Simulation summary

1. (11-20) Ga2PdPtZr2 surface [P-6m2, no. 187], 4.5 Å film: r²SCAN average distance from each atom to its closest neighbor 2.738 Å, slab thickness d between the centres of the outermost atoms 2.897 Å, shortest interatomic distance 2.697 Å
2. CdI2-type CaI2 [P-3m1, no. 164], two-dimensional (2D) nanosheet, 4 layers: rVV10 cleaving energy 0.2 J/m^2
3. (110) La2Ni2O5 surface [P42/m, no. 84], 9.3 Å film: r²SCAN+rVV10 surface energy per unit area 1.5 J/m^2
4. Ag3AlAu4 [P4/mmm, no. 123], neutral Au vacancy (13-fold site), 32-atom cell: r²SCAN+D4 electronic density of states near the Fermi level (within about 0.4 eV) 0.277 states/eV per atom
5. (001) Ge2Sn surface [Imma, no. 74], 12.0 Å film, hydrogen-capped: HSE06 ionisation energy 4.5 eV
6. GeI2 [P63mc, no. 186], two-dimensional (2D) nanosheet, 1 layer: r²SCAN+rVV10 calculated min. direct gap 2.765 eV; vs lab value: bulk GeI2 (P-3m1): band gap 2.59 eV (optical measurement)
7. Ba2Lu2O5 [Ima2, no. 46], neutral Li interstitial, 36-atom cell: WC (remark: doubtful) net μ_spin per cell 0.001 Bohr magnetons, highest spin magnetic moment among all atomic sites 0.000 Bohr magnetons
8. V3Cr4 [R3m], (11-20) surface, 4.0 Å film: HSE06 calculated E_gap 0.0 eV
9. AuGeLa2 [P4/mmm, no. 123], In incorporated on the Au sublattice, 1 in 8: PBEsol ΔE_sub 0.7 eV
10. GeLa2Ru2Si [P4mm, no. 99], neutral Ru vacancy, 24-atom cell: MVS electronic density of states near the Fermi level (within about 0.4 eV) 0.715 states/eV per atom
11. Mg10LaPd2 [P-1]: r²SCAN+SOC electronic density of states near the Fermi level (within about 0.4 eV) 0.489 states/eV per atom
12. FeCoPt2 [I4/mmm], (100) surface, 3.8 Å film: HSE06 net spin moment 1.6 Bohr magnetons per atom
13. (101) B2W3 surface [P4/mbm, no. 127], 8.4 Å film: PBEsol surface energy per unit area 3.7 J/m^2
14. Cu2Ge [P4/nmm, no. 129]: r²SCAN+D3(BJ)-ATM electronic density of states near the Fermi level (within about 0.4 eV) 0.316 states/eV per atom
15. (100) CoIr3 surface [I4/mmm, no. 139], 3.7 Å film: r²SCAN electronic density of states near the Fermi level (within about 0.2 eV) 1.060 states/eV per atom, spin polarization ratio near the Fermi energy -23.20 %, highest spin magnetic moment among all atomic sites 2.207 Bohr magnetons
16. C3NbSi2 [Imm2, no. 44]: v2-sregTM electronic density of states near the Fermi level (within about 0.2 eV) 0.396 states/eV per atom